DFT results

Crystal & Symmetry & System & Theory & Volume [Å³ per atom] & experiment \\
\hline
W3MoS3Se5 & P3m1 & -3% [11-20] uniaxial strain & SevenNet-l3i5+D3(BJ) (machine-learned potential) & 18.7 & - \\
indium aluminum oxide InAlO3 & P63/mmc & (0001)-plane biaxial strain: -1.5% & LAK & 10.9 & - \\
Ga7N4P3 & R3m & - & DFT-PBEsol & 14.8 & - \\
anatase-type ZrO2 & I41/amd & - & DFT-PBEsol & 14.2 & ZrO2 (P21/c): volume = 11.73 Å³/atom (298 K, diffraction) \\
PbBiFeTiO6 & Imm2 & (001)-plane biaxial strain: +1% & PET-OMat-S (machine-learned potential) & 14.0 & - \\
zirconium titanium nitride Zr3Ti2N5 & C2/m & (100)-plane biaxial strain: -3% & SevenNet-0 (machine-learned potential) & 10.9 & - \\
tantalum vanadium sulfide TaVS5 & I4mm & at 1 GPa & DFT-PBE & 31.3 & - \\
SbNi2GaO6 & R3 & - & PBE+U & 10.7 & - \\
AlBP2 & P-4m2 & - & PET-MAD-S 1.6 (machine-learned potential) & 15.8 & - \\
tin hafnium titanium oxide Sn3HfTi2O9 & P4mm & - & SevenNet-0 (machine-learned potential) & 13.9 & - \\
rock salt ZrN & - & +1.5% [001] uniaxial strain & MACE-MPA-0 (machine-learned potential) & 12.3 & unstrained ZrN (Fm-3m): volume = 11.99 Å³/atom (diffraction) \\
In2PSb & R3m & +0.75% [0001] uniaxial strain & vdW-DF-cx & 30.7 & - \\
Ca-Ag-In compound Ca2AgIn & Amm2 & - & PET-MAD-S 1.6 (machine-learned potential) & 28.5 & - \\
Ga3Al2N2As3 & R3m & -2.25% [0001] uniaxial strain & MACE-MPA-0 (machine-learned potential) & 18.1 & - \\
Mg2CdZn3Se6 & P3m1 & - & MACE-MPA-0 (machine-learned potential) & 25.9 & - \\
TiSiO4 & P-6m2 & +0.5% uniaxial strain along [11-20] & PET-OMat-S (machine-learned potential) & 21.0 & - \\